Computed values

formula & space group & theory & result & measured \\
\hline
KCrGe₃O₈ & No. 2 & PBE+U & V/N 14.4 Å³/atom & - \\
zinc-blende CuCl & F-43m & PBEsol & calculated energy gap 0.22 eV & band gap 3.4 eV (4 K) \\